Zr3O (P6322) by SevenNet-0 (machine-learned potential) -> mean atomic volume 18.3 Å³/atom; vs lab value: Zr3O (R-3c): volume 17.83 Å³/atom (diffraction)
PbCdO3 (R-3, no. 148) by LDA -> mean atomic volume 13.7 Å³/atom
NbSc2LiO6 (R3, no. 146), (0001) in-plane biaxial strain of +1.5% by r2SCAN -> mean atomic volume 11.8 Å³/atom
LaCaNaBr6 (P3, no. 143), (11-20) in-plane biaxial strain of -2.25% by PBEsol -> mean atomic volume 26.6 Å³/atom
ZrMgN2 (R-3m, no. 166), external pressure of 10 GPa by rSCAN -> mean atomic volume 10.9 Å³/atom
K3OI (P4/mmm, no. 123) by r2SCAN -> mean atomic volume 29.8 Å³/atom; vs lab value: K3OI (Pm-3m): volume 29.49 Å³/atom (diffraction)
SnSi3 (Cmcm, no. 63), (100) in-plane biaxial strain of -1.5% by PBEsol -> mean atomic volume 22.7 Å³/atom
stannite ZnCu2SiTe4 (I-42m, no. 121) by HSE06 -> mean atomic volume 26.8 Å³/atom